Computed values

Within r2SCAN+rVV10, zircon-type YbPO4 is found to have a calculated bandgap energy of 0.94 eV.
Within PBEsol, HoRh2 [No. 227] is found to have a ΔHf of -0.75 eV/atom.
When Mg2Si (Fm-3m) is measured, the highest zone-centre phonon is 266.9 cm⁻¹ (300 K, infrared-active TO mode). antifluorite Mg2Si was studied in BLYP (remark: without LO-TO splitting), where its highest phonon wavenumber at q = 0 (without LO–TO splitting) equals 250 cm^-1.
Measurements on Sc5Pb3 (P63/mcm) find a formation enthalpy of -490.4 kJ/mol (high-temperature direct synthesis calorimetry). Sc5Pb3 [No. 193] was studied in BLYP, where its ΔHf equals -0.43 eV/atom.
Experiment gives CaMgSi2O6 (C2/c) a volume of 10.97 Å³/atom (diffraction). Within MS2, diopside (CaMgSi2O6) is found to have a cell volume per atom of 11.0 Å³/atom.
In the lab, YGa2 (P6/mmm) shows a formation enthalpy of -204.3 kJ/mol, or -0.7058 eV/atom (powder, high-temperature direct synthesis calorimetry). Within PBE, YGa2 [No. 191] is found to have a ΔHf of -0.66 eV/atom.
Within r2SCAN+D3, Ca2N [No. 166] is found to have an isotropic shear modulus of 16.7 GPa, a polycrystalline elastic modulus E of 43.7 GPa, a Poisson's ratio of a randomly oriented polycrystal of 0.309, a C11 of 110 GPa, a C12 of 29.8 GPa and a C13 of 6.1 GPa.
Na3Si17 [No. 227] was studied in PBEsol, where its cell volume per atom equals 19.8 Å³/atom.
Within r2SCAN, LaCuOSe [No. 129] is found to have a ΔHf of -2.23 eV/atom.
Experimentally, K2Zn(CN)4 (Fd-3m) has a volume of 22.41 Å³/atom (diffraction). cyanospinel K2Zn(CN)4 was studied in r2SCAN+D4, where its cell volume per atom equals 22.0 Å³/atom.
Experimentally, SnGeS3 (P21/c) has b = 10.22, c = 6.873 Å (on the paper's own axes). Within vdW-DF-cx, SnGeS3 [No. 14] is found to have an a-axis length of 7.164 Å, a cell length b of 9.990 Å, a c-axis length of 6.862 Å and a β angle of 105.09 °.
Within r2SCAN, Eu2O2(SO4) [C2/c] is found to have an a-axis length of 13.848 Å, a cell length b of 4.180 Å, a c-axis length of 8.112 Å and a β angle of 107.45 °.
Within PBEsol, La5Ge3 [No. 193] is found to have a net spin moment of 0.00 μ_B/atom.
In the lab, ZnCr2S4 (Fd-3m) shows a bulk modulus of 96 GPa (300 K, synchrotron powder XRD in a diamond anvil cell with helium). thiospinel ZnCr2S4 was studied in optB86b-vdW, where its B0 equals 92 GPa.
Experiment gives CaH2 (Pnma) a volume of 12.25 Å³/atom (150 K, diffraction). cotunnite-type CaH2 [No. 62] was studied in r2SCAN+D3, where its cell volume per atom equals 11.5 Å³/atom.
Within LAK, argyrodite-type Ag7AsS6 is found to have a calculated direct gap Eg^dir of 1.12 eV.
In experiments on CoP3 (Im-3), the volume is 14.33 Å³/atom (diffraction). CoP3 [Im-3] was studied in PBE+U, where its cell volume per atom equals 14.4 Å³/atom.
As measured, Sb2Se3 (Pnma) has a = 11.68 Å (300 K, on the paper's own axes). Within revPBE, antimonselite (Sb2Se3) (remark: it relaxed far from the starting structure) is found to have an a-axis length of 18.098 Å, a cell length b of 4.064 Å and a c-axis length of 11.178 Å.
NaLiHSiB3O8 [No. 14] was studied in r2SCANh, where its isotropic shear modulus equals 38.3 GPa, its polycrystalline elastic modulus E equals 94.4 GPa, its Poisson's ratio of a randomly oriented polycrystal equals 0.231, its C11 equals 127 GPa, its C12 equals 28.0 GPa and its C13 equals 10.9 GPa.
In the lab, RbPb2Br5 (I4/mcm) shows an optical gap of 3.51 eV (tetragonal layered, powder, optical absorption spectroscopy). RbPb2Br5 [No. 140] (at the r2SCAN+rVV10 geometry) was studied in QSGW, where its calculated bandgap energy equals 5.64 eV.
antifluorite Na2Se [Fm-3m] was studied in HSE06+D3, where its calculated bandgap energy equals 3.24 eV.
Measurements on LiF (Fm-3m) find a highest zone-centre phonon of 305.2 cm⁻¹. Within MS2, B1 LiF (remark: without LO-TO splitting) is found to have a highest phonon wavenumber at q = 0 (without LO–TO splitting) of 304 cm^-1.
Measurements on PbSe (Fm-3m) find a = 6.122 Å (cubic). Within r2SCAN0, B1 PbSe is found to have an a-axis length of 6.157 Å.
When YNi2B2C (I4/mmm) is measured, a = 3.533 Å (diffraction). Within PBEsol, YNi2B2C [No. 139] is found to have an a-axis length of 3.503 Å and a c-axis length of 10.319 Å.
Experimentally, Tl4PbTe3 (I4/mcm) has a volume of 31.96 Å³/atom (diffraction). Within revTPSS, Tl4PbTe3 [No. 140] is found to have a cell volume per atom of 31.9 Å³/atom.
In experiments on Cs2AgBiCl6 (Fm-3m), the volume is 31.43 Å³/atom (293 K, diffraction). Cs2AgBiCl6 double perovskite was studied in MS2, where its cell volume per atom equals 31.6 Å³/atom.
Li2SiO3 [No. 36] (structure from r2SCAN relaxation) was studied in HSE06, where its calculated direct gap Eg^dir equals 7.50 eV.
When FeCO3 (R-3c) is measured, a = 4.689, c = 15.373 Å (siderite, calcite type). calcite-type FeCO3 was studied in revTPSS, where its a-axis length equals 4.685 Å and its c-axis length equals 15.234 Å.
Pb3Bi2S6 [No. 63] was studied in r2SCAN+rVV10, where its isotropic shear modulus equals 21.9 GPa, its polycrystalline elastic modulus E equals 58.1 GPa, its Poisson's ratio of a randomly oriented polycrystal equals 0.324, its C11 equals 98.1 GPa, its C12 equals 41.8 GPa and its C13 equals 31.9 GPa.
In the lab, AgAuTe4 (P2/c) shows a bulk modulus of 41.1 GPa (low-pressure monoclinic P2/c, single crystal, 300 K, high-pressure XRD). Within BLYP, sylvanite AgAuTe4 is found to have a B0 of 17 GPa.
Within SCAN, SrIn2As2 [No. 194] is found to have a C33 of 98.7 GPa, a C44 of 29.8 GPa and a C66 of 33.2 GPa.
Experimentally, TlSbS2 (P-1) has a volume of 26.66 Å³/atom (diffraction). triclinic TlSbS2 was studied in RPBE, where its cell volume per atom equals 39.0 Å³/atom.